Calculated properties

## In<sub>5</sub>NP<sub>3</sub>As (Imm2), -1% uniaxial strain parallel to [100]
HISS+SOC results
volume: 23.2 Å³ per atom

## PbSiO<sub>4</sub> (P222<sub>1</sub>)
HSE12 results
volume: 18.4 Å³ per atom

## ordered In<sub>0.5</sub>Ga<sub>0.5</sub>P (P-4m2), superlattice with 4/4 periodicity
PET-OMAD-S (machine-learned potential) results
volume: 22.7 Å³ per atom

## W<sub>2</sub>RuAl<sub>3</sub> (P6<sub>3</sub>/mmc)
DFT-PBEsol results
volume: 14.2 Å³ per atom

## BBr<sub>3</sub> (P6<sub>3</sub>/m), under an applied pressure of 2 GPa
HSE06+D3 results
volume: 27.3 Å³ per atom
lab value: BBr3 (P63/m) at ambient pressure: volume 30.65 Å³/atom (diffraction)

## GeSiC (P3m1), -2% uniaxial strain along [0001]
r2SCAN+SOC results
volume: 13.9 Å³ per atom

## Mg2CuAlSe4 (I-42m), -1.5% biaxial strain in the (100) plane
AM05 results
volume: 23.6 Å³ per atom

## GdB6 (Pm-3m)
DFT-r2SCAN results
volume: 9.9 Å³ per atom
lab value: volume 9.93 Å³/atom (diffraction)